First-principles data

formula	symmetry	case	observed	method	remark	result
PdAuGa₄ intermetallic	R3̄m, #166	-	-	r2SCAN	-	bulk modulus 92 GPa
strontium thorium iodide SrTh₂I₆	C2/m, #12	-	-	r2SCAN+rVV10	-	volume 39.6 Å³ per atom
RbCr2F6	Fm-3m	-	-	r2SCAN	-	largest atomic moment 2.87 μB; magnetisation 0.64 T; size of the spin polarisation at Fermi level 100 %; lead of parallel spins over the best other order 12.3 meV per magnetic atom
RbCa(NH2)3	C2/c	-	-	r2SCAN	-	net magnetic moment 0.00 μB per atom
MgBe5N4	P63mc	-	-	PBE	-	volume 7.4 Å³ per atom
Ac3BiFe4O12	Pm	-	-	r2SCAN linear response, Monte Carlo	-	Néel temperature by linear response 685 K
Ag₃BaS₂F	P6̄m2, #187	-	-	r2SCAN	-	net magnetic moment 0.00 μB per atom
silver bismuth telluride AgBiTe₂	P3̄m1, #164	-	-	r2SCAN+rVV10	-	formation energy -0.17 eV per atom
uranium cobalt silicide U₃Co₂Si₇	Cmmm, #65	-	-	r2SCAN	-	net magnetic moment 0.00 μB per atom
Os₂NbIn intermetallic	Fm3̄m, #225	-	-	r2SCAN	-	volume 16.2 Å³ per atom
potassium vanadium oxide KVO₃	Pma2, #28	-	-	r2SCAN+rVV10	-	net magnetic moment 0.00 μB per atom
Cs₃NiO₂(O₂)	P1̄, #2	-	-	r2SCAN+U	-	density 4.83 g/cm³; energy above competing phases 35 meV/atom; states at Fermi level 0.33 per eV per atom
hexagonal Pr₂O₃	-	-	-	HSE06	4f levels left out	calculated least direct gap 5.53 eV
lithium iron fluoride LiFe₂F₆	C2, #5	-	-	r2SCAN+U	-	net magnetic moment 0.70 μB per atom
Ga₃O₃(PO₄)	R3m, #160	-	density 4.807 g/cm³ (single crystal, 293 K, X-ray density, single-crystal XRD)	r2SCAN	-	density 4.81 g/cm³; energy above competing phases -2 meV/atom; cohesive energy 5.10 eV/atom
molybdenum arsenide Mo₅As₄	I4/m, #87	-	-	r2SCAN	-	shear modulus 90 GPa; Young's modulus 229 GPa
CuMnTe2	I-42d	-	-	r2SCAN+rVV10	-	net magnetic moment 1.00 μB per atom
lutetium zinc oxide Lu₂ZnO₄	Fd3̄m, #227	-	-	HSE06	-	calculated least direct gap 4.18 eV
pyrite-type PdAs₂	-	-	volume 17.87 Å³/atom (diffraction)	r2SCAN	-	volume 18.3 Å³ per atom
barium silver phosphide BaAgP₇	P2₁, #4	-	-	HSE06	-	calculated least direct gap 2.38 eV
Nb2Br7F3	C2	gap: G0W0	-	G0W0 from r2SCAN	-	calculated least direct gap by G0W0, before the exciton 3.68 eV
sodium lithium beryllium hydride NaLi₂Be₂H₇	I4/mmm, #139	-	-	r2SCAN	-	net magnetic moment 0.00 μB per atom
lead manganese oxide Pb₄MnO₅	Cmcm, #63	-	-	r2SCAN+U	-	largest atomic moment 4.07 μB; magnetisation 0.00 T; lead of parallel spins over the best other order -9 meV per magnetic atom
GdMgAg₂ intermetallic	Fm3̄m, #225	-	-	PBE	-	bulk modulus 61 GPa
K₄MgTe₃O₁₂	R3̄m, #166	-	-	r2SCAN	-	formation energy -1.60 eV per atom
CsTl₃(CO₃)Cl₂	Pm, #6	-	-	r2SCAN+rVV10	-	net magnetic moment 0.00 μB per atom
CsHgOF	P2₁/m, #11	-	-	HSE06	-	calculated least direct gap 3.99 eV; density 5.23 g/cm³; energy above competing phases 70 meV/atom
Hf2Rh3Sn3	P63/mcm	-	-	r2SCAN	-	calculated band gap 0.00 eV
LuIr₂Be₃ intermetallic	P6/mmm, #191	-	-	r2SCAN	-	density 12.05 g/cm³; cohesive energy 5.58 eV/atom; states at Fermi level 0.59 per eV per atom
potassium hafnium phosphide K₂HfP₂	Ibam, #72	-	-	PBE	-	volume 32.1 Å³ per atom
huntite-type CeSc₃(BO₃)₄	-	-	volume 11.03 Å³/atom (diffraction)	r2SCAN	-	volume 11.1 Å³ per atom
K2H2S3O11	C2	-	-	r2SCAN+rVV10	-	calculated band gap 6.10 eV